First-principles data

In₃Al₃Sb₂As₄ (P3m1), under biaxial strain of -1% in the (11-20) plane by HSE (remark: without LO-TO splitting) -> ω_max(Γ) 378 1/cm
LaHfP2 (R-3m) by PET-MAD-S 1.6 (machine-learned potential) (remark: without LO-TO splitting) -> ω_max(Γ) 330 1/cm
naquite (FeSi), under biaxial strain of +1% in the (001) plane by PET-MAD-S 1.6 (machine-learned potential) (remark: without LO-TO splitting) -> ω_max(Γ) 461 1/cm; vs experiment: unstrained FeSi (cubic B20, P213): highest zone-centre phonon = 436 cm⁻¹ (Raman scattering)
Ti₃NbC₄ (R-3m) by SevenNet-0 (machine-learned potential) (remark: without LO-TO splitting) -> ω_max(Γ) 676 1/cm
ZrAuGa₂ (P4/mmm) by r²SCAN (remark: without LO-TO splitting) -> ω_max(Γ) 224 1/cm
Si₇Ge₉ (P3m1) by GGA-PBEsol (remark: without LO-TO splitting) -> ω_max(Γ) 476 1/cm
kesterite Cu₂ZnSnSe₄ (I-4), uniaxially strained by -3% along [001] by r²SCAN (remark: without LO-TO splitting) -> ω_max(Γ) 226 1/cm; vs experiment: unstrained Cu2ZnSnSe4 (I-4): highest zone-centre phonon = 236 cm⁻¹ (powder, Raman)
Cu2SiSeS3 (P1) by r²SCAN (remark: without LO-TO splitting) -> ω_max(Γ) 489 1/cm
Au₂Pt (Immm) by HISS (remark: without LO-TO splitting) -> ω_max(Γ) 139 1/cm
HfZrGe (P4/nmm) by r²SCAN (remark: without LO-TO splitting) -> ω_max(Γ) 224 1/cm
TiGeO₄ (C222₁) by GGA-PBEsol (remark: without LO-TO splitting) -> ω_max(Γ) 995 1/cm
SrAlGaB₂O₇ (R3) by HSE (remark: without LO-TO splitting) -> ω_max(Γ) 1300 1/cm
SrPdAuSi2 (I-4m2), +1.2% uniaxial strain along [110] by HSE (remark: without LO-TO splitting) -> ω_max(Γ) 337 1/cm
MgS (P4₂/mnm), under biaxial strain of -2% in the (110) plane by GGA-PBEsol (remark: without LO-TO splitting) -> ω_max(Γ) 382 1/cm; vs experiment: unstrained MgS (Fm-3m): highest zone-centre phonon = 240 cm⁻¹ (infrared spectroscopy)
hexagonal Mn3Ge (P63/mmc), -1.5% uniaxial strain along [0001] by r²SCAN (remark: without LO-TO splitting) -> ω_max(Γ) 274 1/cm
C38-type MnAlGe, pressure: 10 GPa by r²SCAN (remark: without LO-TO splitting) -> ω_max(Γ) 388 1/cm
Pt₄Ta₃Nb (I4/mmm) by GGA-PBEsol (remark: without LO-TO splitting) -> ω_max(Γ) 235 1/cm
BaNi (P6₃/mmc), same cell size and shape as BaPt by MACE-MPA-0 (machine-learned potential) (remark: without LO-TO splitting) -> ω_max(Γ) 102 1/cm
NaAlPb2O6 (R3) by HSE (remark: without LO-TO splitting) -> ω_max(Γ) 662 1/cm
Co2FeSi (Fm-3m) by SevenNet-0 (machine-learned potential) (remark: without LO-TO splitting) -> ω_max(Γ) 323 1/cm
Bi₂ScAlO₆ (R-3) by PET-OMat-S (machine-learned potential) (remark: without LO-TO splitting) -> ω_max(Γ) 664 1/cm
orthorhombic LaYO3 (Pnma), +2.4% biaxial strain in the (001) plane by GGA-PBEsol (remark: without LO-TO splitting) -> ω_max(Γ) 588 1/cm
Sr₂ZrFeO₆ (Fm-3m) by r²SCAN (remark: without LO-TO splitting) -> ω_max(Γ) 799 1/cm
PdAu₂Zn₂ (R-3m), pressure: 3 GPa by SevenNet-0 (machine-learned potential) (remark: without LO-TO splitting) -> ω_max(Γ) 153 1/cm
Au₃AgZn₂ (P4/mmm), same cell size and shape as Au₃AgCu₂ by MACE-MPA-0 (machine-learned potential) (remark: without LO-TO splitting) -> ω_max(Γ) 172 1/cm
HfZr₅Rh₄Cu₂ (I4mm) by PET-OMat-S (machine-learned potential) (remark: without LO-TO splitting) -> ω_max(Γ) 205 1/cm
LaIrGeN (P4/nmm) by HSE (remark: without LO-TO splitting) -> ω_max(Γ) 685 1/cm
Nb₂Te (P4/nmm) by r²SCAN+D3(BJ) (remark: without LO-TO splitting) -> ω_max(Γ) 242 1/cm
BaMgSi (Pnma) by PET-OMAD-S (machine-learned potential) (remark: without LO-TO splitting) -> ω_max(Γ) 251 1/cm
Rb2CdGeS4 (I-4), on the lattice of K2CdGeS4 by r²SCAN (remark: without LO-TO splitting) -> ω_max(Γ) 399 1/cm
L21 NbCo₂Al by BEEF-vdW (remark: without LO-TO splitting) -> ω_max(Γ) 312 1/cm
Sn2PbSi (P3m1), at 4.5 GPa by r²SCAN (remark: without LO-TO splitting) -> ω_max(Γ) 442 1/cm